First-principles data

At the AM05 level, CuV3 (space group #65) shows a density of states within about 0.2 eV of the Fermi energy of 0.924 states/eV per atom and a mean magnitude of the group velocity on the Fermi surface of 3.194 10⁵ m/s.
According to HSE06 hybrid DFT, Si2CN4 (space group #41) (uniaxially strained by +0.5% along [010]) has an atomic volume of 13.2 Å³ per atom.
At the GGA-PBEsol level, D03 AlFe3 (+1.5% uniaxial deformation along [110], cell otherwise fixed) shows an orbital magnetic moment μL of the most magnetic species of 0.056 μ_B, a total energy per atom referenced to zero strain of 2.408 meV per atom and a uniaxial stress (+ tensile, − compressive) of 5.047 GPa.
At the rVV10 level, C4H8N10O8 (space group P-1) (-0.8% biaxial strain in the (010) plane) shows a calculated band gap of 2.47 eV.
At the r2SCAN meta-GGA level, BiIn4As2Sb (space group #21) (ordered C222 structure) shows a formation energy of -0.24 eV/atom.
At the PET-OMat-S (machine-learned potential) level, Pt3PdZr4Ge4 (space group #6) shows a formation energy of -0.97 eV/atom.
According to MACE-MPA-0 (machine-learned potential), tetragonal Ru2Sr3O7 (-2% biaxial strain parallel to (110)) has an atomic volume of 13.2 Å³ per atom. Experimentally, unstrained Ru2Sr3O7 (I4/mmm) has a volume of 12.96 Å³/atom (diffraction).
According to r2SCAN meta-GGA, CdSn5Te6 (space group #12) (uniaxially strained by +2% along [010]) has a lattice parameter along the a axis of 7.704 Å, a unit cell dimension b of 13.68 Å, a c-axis length of 7.708 Å, a mass density of 6.401 g/cm3, an average nearest-neighbor distance of 3.126 Å and a shortest Te–X distance (X in the first shell) of 3.081 Å.
At the r2SCAN+rVV10 level, AlMo4W2Ti (space group #166) (R-3m configuration, 100% heteroatomic pairs) shows a density of states within about 0.4 eV of the Fermi energy of 0.768 states/eV per atom.
At the SevenNet-0 (machine-learned potential) level, VNb3 (space group #63) (uniaxially strained by -2% along [001]) shows an atomic volume of 17.3 Å³ per atom.
According to GGA-PBEsol, HfCs2ClBr5 (space group #107) (remark: doubtful) has a mh* (harmonic average over directions) of 1.192 m_0.
At the rev-vdW-DF2 level, Zr3W3C5 (space group Cm) (+1% biaxial strain in the (001) plane) shows a density of states within about 0.4 eV of the Fermi energy of 0.379 states/eV per atom, a total energy per atom referenced to zero strain of 3.300 meV per atom and a half-trace of the in-plane stress tensor (compression negative) of 4.287 GPa.
According to PET-OMat-S (machine-learned potential), Ta2CrSe4 (space group #12) has a formation energy of -0.65 eV/atom.
At the GGA-PBEsol level, V2TaSi6 (space group #21) (+3% biaxial strain parallel to (001)) shows an atomic volume of 13.8 Å³ per atom.
According to GGA-PBEsol, ZnPb2MgS4 (space group #82) has a mass density of 4.943 g/cm3, an average nearest-neighbor distance of 2.474 Å, a lattice parameter along the a axis of 6.278 Å, a c-axis length of 10.78 Å and a ⟨d⟩ from the S site to its 4 NNs of 2.614 Å.
At the HSE06 hybrid DFT level, CSe2 (space group #136) (initialized in the P42/mnm phase) shows a calculated band gap of 2.93 eV.
According to v2-sregTM, HfZr3Se2Te6 (space group #10) (-2.4% biaxial strain parallel to (010)) has a calculated band gap of 0.00 eV.
At the GGA-PBEsol level, MgCd7S6Se2 (space group #156) shows an atomic volume of 25.4 Å³ per atom.
According to GGA-PBEsol, Ti2HfSe6 (space group #12) has a density of states within about 0.2 eV of the Fermi energy of 0.452 states/eV per atom.
At the GGA-PBEsol level, InPd2Hf (space group #123) shows a B0 of 156 GPa.
At the PET-OMat-S (machine-learned potential) level, GaAu2CoSc4 (space group #166) shows a C44 of 25.98 GPa, a polycrystalline Poisson's ratio ν (Hill average) of 0.355, a longitudinal acoustic velocity (polycrystalline average) of 4.188 km/s, a speed of sound (shear waves, polycrystal) of 1.984 km/s and a θD^el of 250.9 K.
According to HSE06 hybrid DFT, IrTi (space group #123) (uniaxially strained by +0.8% along [110]) has a calculated band gap of 0.00 eV. In the lab, unstrained IrTi (phase not stated) shows a band gap of 0 eV (a metal, no gap).
At the PET-OMat-S (machine-learned potential) level, Pt3Al5 (space group C2/m) shows an atomic volume of 15.4 Å³ per atom.
At the GGA-PBEsol level, MoCrV2 (space group #123) (in the V2CrMn lattice) shows a C13 of 246.3 GPa, a C33 of 591.6 GPa, a C44 of 83.02 GPa, a maximum atom-resolved spin moment of 0.000 μ_B, a polycrystalline Poisson's ratio ν (Hill average) of 0.360 and a longitudinal acoustic velocity (polycrystalline average) of 7.568 km/s.
According to M06-SX, BiYO2Se (space group #63) (+2.4% biaxial strain parallel to (100)) has a calculated minimum direct energy gap of 2.836 eV.
At the r2SCAN meta-GGA level, CaSb (space group #194) (+1.5% biaxial strain parallel to (0001)) (remark: doubtful: the k-mesh, or the interpolation on it, may be too coarse) shows a total energy per atom referenced to zero strain of 4.328 meV per atom and a half-trace of the in-plane stress tensor (compression negative) of 1.339 GPa.
According to HSE06+D3(BJ), Ge3SSe3Te2 (space group #156) (-1.2% biaxial strain parallel to (0001)) has a calculated band gap of 0.00 eV.
According to HSE06 hybrid DFT, CoGe2 (space group #12) (+2% biaxial strain parallel to (001)) has a calculated band gap of 0.00 eV. Measurements on unstrained CoGe2 (phase not stated) find a band gap of 0 eV (metallic, no gap).
At the rev-vdW-DF2 level, V2Mo2STe7 (space group #156) shows a density of states within about 0.4 eV of the Fermi energy of 0.477 states/eV per atom, a near-EF spin polarization of -10.67 % and a maximum atom-resolved spin moment of 0.810 μ_B.
According to DFT-LDA, VNaS2 (space group #160) (uniaxially strained by -1% along [11-20]) (remark: not the ground state) has a density of states within about 0.2 eV of the Fermi energy of 1.007 states/eV per atom, a mean magnitude of the group velocity on the Fermi surface of 0.915 10⁵ m/s, a near-EF spin polarization of 97.84 % and a maximum atom-resolved spin moment of 2.137 μ_B.
At the r2SCAN meta-GGA level, Al3Sc2SiGe (space group #1) shows an atomic volume of 17.3 Å³ per atom.
According to DFT-LDA, MoNbO5 (space group #85) (in the VMoO5 lattice) has a density of states within about 0.4 eV of the Fermi energy of 0.361 states/eV per atom.